First-principles data

When ZrSi2N4 (P2_1/m) is calculated with LAK, the calculated minimum direct band gap is 2.467 eV. We ran DFT (PBE) on CSiO4 (C2) and found that its calculated minimum direct band gap is 6.140 eV. We ran GW (G₀W₀@PBE) on aluminum phosphide (P6_3mc) (in the unit cell of AlAs) and found that its calculated minimum direct band gap is 3.044 eV. In experiments on unstrained AlP (cubic, F-43m), the smallest direct gap is 3.6 eV (4.2 K, at Γ point). When C40 chromium disilicide is calculated with DFT-LDA, the calculated minimum direct band gap is 0.507 eV. Experimentally, it has a smallest direct gap of 0.67 eV (optical absorption). We ran DFT (PBEsol) on AlGa3P3As (R3m) ((0001) in-plane biaxial strain of +1%) and found that its calculated minimum direct band gap is 1.215 eV. We ran DFT-LDA on ScInO3 (R3c) (pressurized to 15 GPa) and found that its calculated minimum direct band gap is 3.162 eV. When InB5N3P3 (Amm2) is calculated with HSE06@PBE, the calculated minimum direct band gap is 0.973 eV. When germanium dioxide (C222_1) ((001) in-plane biaxial strain of +2%) is calculated with DFT (PBEsol), the calculated minimum direct band gap is 3.395 eV. In the lab, unstrained GeO2 (rutile, P42/mnm) shows a band gap of 4.68 eV. We ran DFT-LDA on Mo2S3Se (P-3m1) and found that its calculated minimum direct band gap is 1.575 eV. We ran HSE06+D3(BJ) on a nanosheet of Bi2PbSe4 and found that its calculated minimum direct band gap is 1.557 eV. When In5P4As (R3m) ([0001]–[1-100] shear strain: +2.25%) is calculated with HSE06 hybrid DFT, the calculated minimum direct band gap is 1.034 eV. We ran HSE06@PBE on Ge5SiN8 (F-43m) ((001) in-plane biaxial strain of -1%) and found that its calculated minimum direct band gap is 2.979 eV. When TaGaCd2P4 (Pmm2) is calculated with PBE0, the calculated minimum direct band gap is 1.716 eV. We ran DFT (PBEsol) on rutile MgF2 (P42/mnm) (at 2.5 GPa) and found that its calculated minimum direct band gap is 7.097 eV. Experimentally, MgF2 (P42/mnm) at ambient pressure has a band gap of 12.2 eV. When Mg3ZnO4 (Cmmm) is calculated with HSEsol, the calculated minimum direct band gap is 5.207 eV. When SnBi2CaO6 (R-3) ((0001) in-plane biaxial strain of -0.75%) is calculated with SCAN, the calculated minimum direct band gap is 2.936 eV. We ran DFT (PBEsol) on CsI (Fm-3m) and found that its calculated minimum direct band gap is 3.910 eV. As measured, CsI (Pm-3m) has a band gap of 6.2 eV. When CdSnO3 (R32) (+2.25% uniaxial strain along [1-100]) is calculated with GW (G₀W₀@PBEsol), the calculated minimum direct band gap is 1.458 eV. In experiments on unstrained CdSnO3 (Pnma), the optical gap is 3.0 eV (at an unstated temperature). We ran PW91 on a nanosheet of molybdenum ditelluride (+1.5% in-plane uniaxial strain perpendicular to the shortest lattice vector) and found that its calculated minimum direct band gap is 1.192 eV. We ran r2SCAN+rVV10 on SnPbI4 (R-3m) ((0001) in-plane biaxial strain of +1%) and found that its calculated minimum direct band gap is 2.187 eV. When cubic strontium titanate (Pm-3m) (-3.6% biaxial strain parallel to (110), zero out-of-plane strain) is calculated with HSEsol, the calculated minimum direct band gap is 3.457 eV. Experiment gives unstrained SrTiO3 (cubic perovskite, Pm-3m) a smallest direct gap of 3.77 eV (single crystal, 300 K, spectroscopic ellipsometry). When rocksalt cesium fluoride (Fm-3m) (+4.5% biaxial strain parallel to (001), zero out-of-plane strain) is calculated with HSE06@PBE, the calculated minimum direct band gap is 7.433 eV. We ran HSE06@PBE on a sheet of InI and found that its calculated minimum direct band gap is 2.811 eV. We ran HSE06@PBE on SnCsCl2Br perovskite (P4/mmm) and found that its calculated minimum direct band gap is 1.058 eV. In the lab, SnCsCl2Br (alloy, Pm-3m) shows a band gap of 2.42 eV (diffuse reflectance). We ran DFT (PBE) on Zn3SSeTe (P3m1) and found that its calculated minimum direct band gap is 0.316 eV. When alpha-germanium nitride ((0001) in-plane biaxial strain of -2.4%) is calculated with HSE06@PBE, the calculated minimum direct band gap is 3.941 eV. When KAuS5 (Ibam) (+1.2% shear strain between [010] and [001]) is calculated with HSE06@PBE, the calculated minimum direct band gap is 2.703 eV. We ran GLLB-SC on HfZr3O8 (P-4m2) (+2.4% uniaxial strain along [110]) and found that its calculated minimum direct band gap is 7.097 eV. We ran HSE06@PBE on AlInP2 (Cm) and found that its calculated minimum direct band gap is 2.410 eV. Experimentally, Al0.5In0.5P (alloy, F-43m) has a smallest direct gap of 2.69 eV (film, 5 K). When ZrHf2SSe5 (P3m1) is calculated with GW (G₀W₀@PBE), the calculated minimum direct band gap is 1.946 eV. We ran HSE06 hybrid DFT on PbGeO2 (P4/nmm) and found that its calculated minimum direct band gap is 2.355 eV. When pyrite-type CdSe2 ((001) in-plane biaxial strain of +2%) is calculated with HSE06@PBE, the calculated minimum direct band gap is 1.549 eV.